{"formula": "(010) Ni3Sn3Bi surface", "sg": "Cm, monoclinic", "case": "6.1 Å thick film", "xc": "PBEsol", "average DOS within approximately ±0.2 eV of the Fermi level [states/eV per atom]": 0.646}
{"formula": "4H-copper", "xc": "PBE+D4", "calculated bandgap [eV]": 0.0, "lab value": "Cu (Fm-3m): band gap = 0 eV (a metal, no gap)"}
{"formula": "ScTaFe", "sg": "Fmmm", "xc": "MACE-MPA-0 (machine-learned potential)", "Voigt–Reuss–Hill shear modulus [GPa]": 35.88, "polycrystalline Young's modulus (Hill) [GPa]": 98.58, "νH": 0.374, "polycrystalline longitudinal sound velocity [km/s]": 4.353, "aggregate shear-wave velocity VS [km/s]": 1.954, "Debye temperature from elastic wave velocities [K]": 257.2}
{"formula": "β-quartz germanium oxide", "xc": "MACE-MPA-0 (machine-learned potential)", "average volume per atom [Å³ per atom]": 17, "lab value": "GeO2 (P42/mnm): volume = 9.23 Å³/atom (diffraction)"}
{"formula": "ordered MgSn0.25Si0.75N2", "sg": "C2, monoclinic", "case": "neutral Mg vacancy defect (site 3 of 3), pure-element reservoirs, 32-atom supercell", "xc": "PBE+D3(BJ)", "remark": "doubtful: it includes the strain energy of another functional's geometry", "defect formation energy [eV]": 6.3}
{"formula": "(001) beta-sodium tetrahydroborate surface", "sg": "P42/nmc, tetragonal", "case": "5.8 Å thick film", "xc": "PBEsol", "surface energy [J m⁻²]": 0.2}
{"formula": "MgSn3O4", "sg": "I4mm", "xc": "LDA", "remark": "doubtful", "hole effective mass mh* harmonically averaged over directions [m_0]": 1.283}
{"formula": "4H-tin(IV) sulfide", "case": "two-dimensional (2D) nanosheet, 4-layer", "xc": "LDA", "remark": "doubtful", "ionization energy [eV]": 6.8, "lab value": "SnS2 (P-3m1): ionisation energy = 6.44 eV (single crystal, 300 K, slight surface contamination, possible band bending, XPS)"}
{"formula": "Sb2Te3", "sg": "Pnma", "xc": "LDA", "hole effective mass mh* harmonically averaged over directions [m_0]": 0.868, "lab value": "Sb2Te3 (R-3m): hole mass = 0.34 m_e (lower valence band, pocket principal axis m2)"}
{"formula": "ordered In0.4Ga0.4Al0.2P", "sg": "R3m, rhombohedral", "xc": "PBE", "electron effective mass m* [m_0]": 0.09}
{"formula": "NiSi (nickel monosilicide)", "case": "thin film exposing the (001) face, thickness ≈ 11 Å, Ge substituted for the outermost Si", "xc": "PBEsol", "average DOS within approximately ±0.2 eV of the Fermi level [states/eV per atom]": 0.396}
{"formula": "ordered Hf0.6Ti0.4Se1.2Te0.8", "sg": "P3m1, trigonal", "xc": "PBE+D3(BJ)", "average DOS within approximately ±0.4 eV of the Fermi level [states/eV per atom]": 0.298}
{"formula": "(11-20) ZrWC2 surface", "sg": "P-6m2, hexagonal", "case": "4.6 Å thick film", "xc": "PBEsol", "workfunction [eV]": 3.9}
{"formula": "MgB2Si2", "sg": "P21/c", "case": "neutral Mg vacancy, 30-atom cell", "xc": "r2SCAN", "average outward movement of the atoms coordinating the defect site [angstrom]": -0.018, "maximum atomic displacement in the host lattice [angstrom]": 0.128}
{"formula": "ordered In0.5Ga0.5S0.5Se0.5", "sg": "P63mc, hexagonal", "case": "two-dimensional (2D) nanosheet, 1L", "xc": "LDA", "cleaving energy [J m⁻²]": 0.2}
{"formula": "(001) B1 hafnium monocarbide surface", "case": "6.9 Å thick film", "xc": "PBEsol", "remark": "doubtful: it includes the strain energy of another functional's geometry", "surface energy [J m⁻²]": 2.0, "lab value": "HfC (phase not stated): mean surface energy = 1.825 J/m² (1773 K, multiphase equilibrium)"}